At the revPBE+D3 level, Zr2InC MAX phase (P63/mmc) shows a unit-cell parameter a of 3.320 Å and a c-axis lattice parameter of 14.874 Å. When Zr2InC (P63/mmc) is measured, a = 3.34, c = 14.91 Å (MAX phase). At the LDA level, monoclinic SbTeI (C2/m) shows a unit-cell parameter a of 13.430 Å, a unit-cell parameter b of 4.173 Å, a c-axis lattice parameter of 8.999 Å and an angle between the a and c axes of 128.38 degrees. When SbTeI (C2/m) is measured, a = 13.698, b = 4.229, c = 9.191 Å (monoclinic, single crystal, single-crystal XRD, on the paper's own axes). At the PBEsol level, delta-CsPbI3 shows a unit-cell parameter a of 10.406 Å, a unit-cell parameter b of 4.759 Å and a c-axis lattice parameter of 17.668 Å. In the lab, CsPbI3 (Pnma) shows a = 10.455, b = 4.801, c = 17.773 Å (powder X-ray diffraction, on the paper's own axes). According to revPBE, tetragonal Zr2Ga (I4/mcm) has a unit-cell parameter a of 6.753 Å and a c-axis lattice parameter of 5.481 Å. When it is measured, a = 6.708, c = 5.437 Å (diffraction). At the rVV10 level, monoclinic K2CuIn3Se6 (C2/c) shows a unit-cell parameter a of 11.646 Å, a unit-cell parameter b of 11.652 Å, a c-axis lattice parameter of 21.557 Å and an angle between the a and c axes of 97.94 degrees. According to vdW-DF-cx, kesterite-type Cu2ZnGeSe4 has a unit-cell parameter a of 5.597 Å and a c-axis lattice parameter of 11.100 Å. Measurements on Cu2ZnGeSe4 (I-4) find a = 5.61 Å (X-ray diffraction). According to revPBE, beta-MnB has a unit-cell parameter a of 5.480 Å, a unit-cell parameter b of 2.993 Å and a c-axis lattice parameter of 4.133 Å. In the lab, MnB (Pnma) shows a = 5.58, b = 2.98, c = 4.15 Å (room-temperature XRD, on the paper's own axes). According to revTPSS, galenobismutite (PbBi2S4) has a unit-cell parameter a of 11.708 Å, a unit-cell parameter b of 4.091 Å and a c-axis lattice parameter of 14.554 Å. In the lab, it shows a = 11.742, b = 4.081, c = 14.522 Å (diffraction, on the paper's own axes). According to LAK, cubic La2O3 has a unit-cell parameter a of 11.477 Å. When it is measured, a = 11.309 Å (cubic, powder, 298 K, minority phase in V-Fe-Ti-Cr-La alloy, 5 at% La, XRD Rietveld refinement). According to r2SCAN+D4, cubic Pd2ZrSn (Fm-3m) has a unit-cell parameter a of 6.576 Å. Experimentally, it has a = 6.561 Å (cubic MnCu2Al-type full Heusler, 300 K, powder XRD). According to PBE+D3, cubic CaZrO3 (Pm-3m) has a unit-cell parameter a of 4.114 Å. When it is measured, a = 4.02 Å (diffraction). At the optB88-vdW level, C15 ZrCr2 (Fd-3m) shows a unit-cell parameter a of 7.113 Å. Experimentally, it has a = 7.193 Å (MgCu2 type).